optB86b-vdW run on MoNbTi₂C₄ (No. 10) finished: density of states within about 0.2 eV of the Fermi level = 0.379 states/eV per atom
PW91 run on VTiHfN₃ (No. 156) finished: volume = 10.1 Å³/atom
r²SCAN run on PbB₂SnO₆ (No. 148) finished: hole mass (harmonic mean over directions) = 1.881 m_e
GW (G0W0 from LDA) run on ZrSiO4 (Cmmm) finished: theoretical band gap = 3.45 eV [measured: ZrSiO4 (phase not stated): band gap 6.5 eV]
PBE run on Co₅Ir (No. 38), pressurized to 6 GPa finished: lattice constant a = 4.057 Å, lattice constant b = 2.557 Å, lattice constant c = 13.05 Å, density = 11.95 g/cm³, mean distance to the nearest neighbour = 2.466 Å, shortest distance from Ir to its first shell of neighbours = 2.513 Å
r²SCAN run on HfMoS₄ (No. 65) finished: volume = 20.6 Å³/atom
optB88-vdW run on SnTaSr₂O₆ (No. 225) finished: density of states within about 0.2 eV of the Fermi level = 0.201 states/eV per atom
r²SCAN run on Mg₅PbS₃Se₃ (No. 8), pressurized to 4 GPa finished: longest distance from Se to its first shell of neighbours = 2.825 Å, change in volume = -6.934 %
PET-OMat-S (machine-learned potential) run on coloradoite (HgTe) finished: shear modulus (Hill average) = 17.60 GPa, Young's modulus (Hill average) = 45.36 GPa, elastic constant C11 = 50.37 GPa, elastic constant C12 = 28.53 GPa, elastic constant C44 = 24.23 GPa, Poisson's ratio (Hill average) = 0.289 [measured: shear modulus 14.7 GPa, Young's modulus 39.4 GPa (290 K, Hill average from single-crystal stiffnesses), C11 53.86 GPa (single crystal, 290 K, ultrasonic), C12 38.1 GPa (zincblende, 290 K), C44 21.2 GPa (300 K), Poisson's ratio 0.35 (290 K, Hill average from single-crystal stiffnesses)]
LAK run on LaCu2 (P6/mmm), at 1.5 GPa finished: density of states within about 0.2 eV of the Fermi level = 0.569 states/eV per atom, mean Fermi velocity = 5.682 10⁵ m/s
PBEsol run on NbHfCN (No. 123), +1% biaxial strain parallel to (001) finished: lattice constant a = 3.183 Å, lattice constant c = 4.493 Å, density = 10.85 g/cm³, mean distance to the nearest neighbour = 2.246 Å, shortest distance from N to its first shell of neighbours = 2.246 Å, longest distance from N to its first shell of neighbours = 2.251 Å
LDA run on AlGaAsSb (No. 160) finished: volume = 25.3 Å³/atom